First-principles data

titanium orthosilicate (TiSiO₄) [I4̄m2] / r2SCAN / heat of formation -3.1 eV atom⁻¹
In [I4/mmm], at 0.5 GPa / PBEsol / volume 25 Å^3/atom [experiment: In (I4/mmm) at ambient pressure: volume = 26.02 Å³/atom (diffraction)]
B2 PdCu [Pm3̄m], -1.5% biaxial strain in the (110) plane / PBEsol / room-temperature resistivity 4 μΩ·cm [experiment: unstrained PdCu (Pm-3m): resistivity = 5.48 μΩ cm (polycrystal, 295 K, resistometry)]
RuCuAl [I4mm] / PBEsol / crystal density 8.264 g cm⁻³ / nearest-neighbor distance averaged over all atoms 2.534 Å / unit-cell parameter a 2.979 Å / c 8.674 Å / average nearest-neighbor distance at the 14-coordinate Ru site 2.728 Å
YScGaN₃ [P3m1], -0.75% biaxial strain in the (0001) plane / LDA / electron effective mass 0.35 m0
K₄I₃Cl [Pm3̄m] / PBE+D3(BJ) / hole effective mass (harmonic mean over directions) 1.071 m0
Pt₂Ga₃ [P3̄m1], on the lattice of Ni2Ga3 / r2SCAN / ρ_0 × λ (∥ c) 25.43 10⁻¹⁶ Ω m²
ScAu₂ [I4/mmm] / PBEsol / volume 18 Å^3/atom
InAu₂Sb [P6̄m2] / PBE / volume 24 Å^3/atom
GaAlP₂ [P4̄m2] / PBEsol / ε_s 12
fluorite-type strontium difluoride, +1.5% biaxial strain in the (110) plane / GW (G0W0@PBEsol) / computed band gap E_g 10.1 eV
Pd [Fm-3m], +2.25% biaxial strain in the (001) plane, other dimensions held / PET-OMat-S (machine-learned potential) / strain energy E_s 14.81 meV/atom / mean in-plane stress (negative in compression) 6.494 GPa